Computed values

At the hybrid DFT (HSE06) level, Al2GaN3 [Cm] shows a computed band gap of 4.71 eV. In experiments on Al2GaN3 (alloy, P63mc), the band gap is 4.87 eV (film, optical transmittance and reflectance).
At the hybrid DFT (HSE06) level, PbGe3Se4 [Pm] shows a computed band gap of 1.16 eV.
According to evGW0, Ag24OS7F8 [R3] has a computed band gap of 1.17 eV.
According to hybrid DFT (HSE06), Sc2GeS [R-3m] has a computed band gap of 0.00 eV.
According to DFT (r2SCAN), Pb2MgWO6 [Fm-3m] has a computed band gap of 2.81 eV.
At the hybrid DFT (HSE06) level, rock salt BaO [Fm-3m] shows a computed band gap of 3.27 eV. Measurements on it find a band gap of 4.2 eV (single crystal).
According to evGW0, CaH6IrNa [F-43m] has a computed band gap of 5.89 eV.
At the an optimally tuned hybrid with spin-orbit coupling level, HfSe2 [R-3m] shows a computed band gap of 1.23 eV. Measurements on HfSe2 (1T) find a band gap of 1.1 eV (indirect).
At the DFT (r2SCAN) level, Ti2W [C2/m] shows a computed band gap of 0.00 eV.
According to hybrid DFT (HSE06), Cd3Cl3P [P-3m1] has a computed band gap of 2.92 eV. Experimentally, Cd3Cl3P (phase not stated) has an optical gap of 2.7 eV (UV-visible absorption).
According to hybrid DFT (HSE06), BiSb3Te6 [R-3m] has a computed band gap of 0.57 eV. As measured, BiSb3Te6 (alloy, R-3m) has a band gap of 0.17 eV (FTIR absorption edge).
According to r2SCANh, Cu7AuIn8S16 [I-4] (no spin) has a computed band gap of 1.00 eV.
According to DFT (r2SCAN), Al4SiC4 [P63mc] has a computed band gap of 1.47 eV. Measurements on it find a band gap of 2.4 eV (hexagonal, single crystal, UV-Vis-NIR transmittance).
According to DFT (r2SCAN), Sc2Ru5AlSi2 [P4/mbm] has a computed band gap of 0.00 eV.
At the TASK level, Al4C2SSe [I-4] shows a computed band gap of 2.43 eV.
At the GW (G0W0 from r2SCAN) level, rhombohedral Al4C3 (start: r²SCAN) shows a computed band gap of 2.41 eV. Experiment gives it a band gap of 2.3 eV (single crystal, optical absorption).